DFT results

Task: estimate the HSE result for rhombohedral KNbO3 in R3m, No. 160 (+0.5% biaxial strain in the (10-10) plane).
Answer: calculated bandgap energy 3.58 eV

Q: What does HISS give for tetragonal IrNi in P4/mmm, No. 123 (on the lattice of IrRh)?
A: The calculated bandgap energy is 0.00 eV.

Task: estimate the HSE03 result for tetragonal InPtPd2 in P4/mmm, No. 123.
Answer: calculated bandgap energy 0.00 eV

Q: What does BLYP give for orthorhombic In3BiO7 in Cmcm, No. 63?
A: The calculated bandgap energy is 0.00 eV.

Q: What does r2SCAN+SOC give for hexagonal NbVCN in P-6m2, No. 187?
A: The calculated bandgap energy is 0.00 eV.

Q: What does HSE give for monoclinic In3AlGa2P6 in C2/m, No. 12?
A: The calculated bandgap energy is 0.00 eV.

Task: estimate the DD-r2SCANH+SOC result for tetragonal MgGa2GeN4 in I-42m, No. 121.
Answer: calculated bandgap energy 4.02 eV

Task: estimate the HSE result for monoclinic Fe5Rh in C2/m, No. 12.
Answer: calculated bandgap energy 0.00 eV

Q: What does r²SCAN give for tetragonal NbW4 in I4/m, No. 87?
A: The calculated bandgap energy is 0.00 eV.

Task: estimate the HSE result for rhombohedral InCu2Sn4 in R-3m, No. 166 (+2% biaxial strain in the (11-20) plane).
Answer: calculated bandgap energy 0.00 eV

Task: estimate the r²SCAN result for monoclinic GeCu2O4 in C2/c, No. 15 (+2.4% uniaxial strain along [100]).
Answer: calculated bandgap energy 0.95 eV

Task: estimate the DD-PBE0 result for triclinic YAsSe4 in P-1, No. 2 (at 0.5 GPa).
Answer: calculated bandgap energy 1.31 eV

Q: What does HSE12+SOC give for CuGeAsTe in R3m (on the lattice of CuSiAsTe)?
A: The calculated bandgap energy is 0.00 eV.

Q: What does r²SCAN give for rhombohedral BaCaBiTaO6 in R3, No. 146?
A: The calculated bandgap energy is 3.31 eV.

Task: estimate the optB88-vdW result for orthorhombic Y2Ir2In in Immm, No. 71 (+1.5% biaxial strain in the (100) plane).
Answer: calculated bandgap energy 0.00 eV

Task: estimate the PBEsol+D3(BJ) result for tetragonal AgGa2Ge in P4/mmm, No. 123.
Answer: calculated bandgap energy 0.00 eV

Task: estimate the DD-r2SCANH result for Ba2CaWO6 in C2/m (+1% uniaxial strain along [001]).
Answer: calculated bandgap energy 5.28 eV
Experiment gives unstrained Ba2CaWO6 (I4/m) an optical gap of 3.6 eV (at room temperature, from the onset of optical absorption).

Q: What does rSCAN give for cubic CdZrIrNi in F-43m, No. 216?
A: The calculated bandgap energy is 0.00 eV.

Task: estimate the HSE result for chalcopyrite CdSiAs2 (+2% biaxial strain in the (100) plane).
Answer: calculated bandgap energy 1.29 eV
Experimentally, unstrained CdSiAs2 (chalcopyrite, I-42d) has a band gap of 1.6 eV (298 K).

Task: estimate the WC result for La3ZnIn2 in P4/mmm.
Answer: calculated bandgap energy 0.00 eV

Q: What does HSE give for orthorhombic LiAgTe in Cmme, No. 67?
A: The calculated bandgap energy is 2.64 eV.

Task: estimate the HSE result for rock-salt CdS (-0.5% biaxial strain in the (110) plane).
Answer: calculated bandgap energy 1.21 eV
Measurements on unstrained CdS (P63mc) find a band gap of 2.4 eV (bulk).

Task: estimate the HSE result for Li2O in Fm-3m (-0.5% uniaxial strain along [001]).
Answer: calculated bandgap energy 6.59 eV
Experiment gives unstrained Li2O (Fm-3m) a band gap of 8.0 eV.

Q: What does HSE give for trigonal RbLiTeCl6 in P312, No. 149?
A: The calculated bandgap energy is 3.95 eV.